Cu4ZrPd3 (space group No. 229) by PET-OMat-S (machine-learned potential) (remark: doubtful: the cell and its end members may not have kept one structure) -> enthalpy of mixing ΔH_mix from the Pm-3m end members CuZr and CuPd -22.12 meV per atom
layered hexagonal aluminium nitride, (11-20) slab, 6.6 Å thick film by HSE06@PBE -> theoretical energy gap 3.2 eV; vs lab value: bulk AlN (2H, P63mc): band gap 6.2 eV (direct)
Rb2ScInF6 (space group No. 225) by DFT-LDA -> theoretical energy gap 3.8 eV
Hf3Zr2N5 (space group No. 71), neutral N-site vacancy (site 2 of 3), periodic cell with 30 atoms by DFT (PBEsol) -> average outward displacement of the defect's nearest neighbors 0.042 Å, largest host-atom relaxation distance 0.052 Å
NiCuSi (space group F-43m), (110) surface, 7.6 Å film by revPBE -> density of electronic states g(E) within roughly 0.2 eV on either side of the Fermi level 0.471 states/eV per atom
MnP-type ZrTe (space group Pnma), (010) surface, 3.7 Å film by DFT (PBEsol) -> density of electronic states g(E) within roughly 0.2 eV on either side of the Fermi level 1.097 states/eV per atom
Fe2B (iron hemiboride) (space group No. 140), (101) slab, 6.4 Å thick film by DFT (PBE) (remark: doubtful: it includes the strain energy of another functional's geometry) -> E_surf 2.6 J m⁻²
W (space group Im-3m), Ti substituting for W, 1 in 32 by DFT (PBE) -> energy of substitution -0.8 eV
TaWMoAsP2 (space group Cm) by r2SCAN meta-GGA (remark: doubtful: it includes the strain energy of another functional's geometry) -> enthalpy of formation -0.5 eV/atom
TaGeSi (space group No. 43), (010) slab, 10.9 Å thick film by DFT-LDA -> average nearest-neighbor distance 2.556 Å, slab thickness between the outermost nuclei 9.172 Å, minimum interatomic distance 2.488 Å
wurtzite magnesium monosulfide, (10-10) slab, 10.5 Å thick film by LAK -> IP 6.6 eV
Zr2Si (dizirconium silicide) (space group No. 140), (101) slab, 10.3 Å thick film by DFT-LDA -> vacuum work function 3.6 eV
HfTi3NbN5 (space group Imm2) by DFT (PBEsol) -> density of electronic states g(E) within roughly 0.4 eV on either side of the Fermi level 0.420 states/eV per atom
HfVO4 (space group No. 11) by DFT (PBE) -> atomic volume 18 A^3/atom
InAl2As3 (space group No. 156), substitutional Zn impurity at the Al site (site 2 of 2), site fraction 1/8 by PBE+D4 (remark: doubtful: it includes the strain energy of another functional's geometry) -> energy of substitution 1.0 eV
Ti3CoPt2GeSi2 (space group No. 38) by WC (remark: doubtful: it includes the strain energy of another functional's geometry) -> enthalpy of mixing ΔH_mix from the P31m end members Ti3Co3GeSi2 and Ti3Pt3GeSi2 -1.341 meV per atom
In4GaP3As2 (space group R3m) by MACE-MPA-0 (machine-learned potential) -> enthalpy of formation -0.2 eV/atom
delafossite copper indium oxide, substitutional Ni impurity at the Cu site, site fraction 1/7 by DFT (PBEsol) -> net spin magnetic moment per cell 1.074 Bohr magnetons, maximum atom-resolved spin moment 0.923 Bohr magnetons
NbMo3S8 (space group No. 25) by r2SCAN meta-GGA -> density of electronic states g(E) within roughly 0.4 eV on either side of the Fermi level 0.223 states/eV per atom
Ta3Sb (space group Pm-3n) by DFT (PBE) -> a-axis length 5.299 Å, theoretical density 14.84 g/cm^3, average nearest-neighbor distance 2.728 Å, average distance from Sb to its 12 nearest neighbors 2.962 Å; vs lab value: a = 5.259 Å (A15)
orthorhombic copper diselenide, (110) slab, 7.9 Å thick film by DFT (PBE) -> density of electronic states g(E) within roughly 0.2 eV on either side of the Fermi level 0.522 states/eV per atom
Janus SnSSe, substitutional Sb impurity at the Se site, +0.75% biaxial strain in the (0001) plane, 1/9 doping by HSE03 (remark: doubtful) -> net spin magnetic moment per cell 1 Bohr magnetons
Al4SiO8 (space group C2/m) by DFT (PBEsol) -> effective mass of electrons 0.39 m₀
GeSi3 (space group No. 156) by DFT (PBE) -> a-axis length 3.923 Å, c lattice constant 19.16 Å
orthorhombic platinum monogermanide, (001) slab, 9.2 Å thick film by SCAN -> vacuum work function 4.9 eV
Cu2Sb-type manganese aluminum germanide (space group No. 129), (100) slab, 9.6 Å thick film by DFT (PBEsol) -> density of electronic states g(E) within roughly 0.2 eV on either side of the Fermi level 0.558 states/eV per atom, spin polarisation in the vicinity of the Fermi level -13.31 %, maximum atom-resolved spin moment 2.522 Bohr magnetons
SrPd2Ge2 (space group I4/mmm) by r2SCAN meta-GGA -> a-axis length 4.403 Å, c lattice constant 10.28 Å; vs lab value: a = 4.397, c = 10.065 Å (ThCr2Si2-type body-centered tetragonal, X-ray powder diffraction)
Pt2Si (diplatinum silicide) (space group No. 62) by DFT (PBEsol) -> a-axis length 6.448 Å, unit-cell parameter b 3.636 Å, c lattice constant 7.400 Å, theoretical density 16.01 g/cm^3, average nearest-neighbor distance 2.362 Å, minimum interatomic distance 2.328 Å; vs lab value: Pt2Si (I4/mmm): density 16.268 g/cm³ (X-ray)
YNiRh4 (space group No. 65) by SevenNet-l3i5 (machine-learned potential) -> Debye temperature (elastic) 338.7 K
MnSnSb2O8 (space group No. 12) by PET-OMat-S (machine-learned potential) -> atomic volume 15 A^3/atom
HfZr (space group No. 187) by MS2 -> density of electronic states g(E) within roughly 0.2 eV on either side of the Fermi level 0.814 states/eV per atom, ⟨vF⟩ 3.644 10⁵ m/s
TaSiAs (space group No. 129), (100) slab, 7.0 Å thick film by DFT (PBE) -> average nearest-neighbor distance 2.583 Å, slab thickness between the outermost nuclei 5.278 Å, minimum interatomic distance 2.474 Å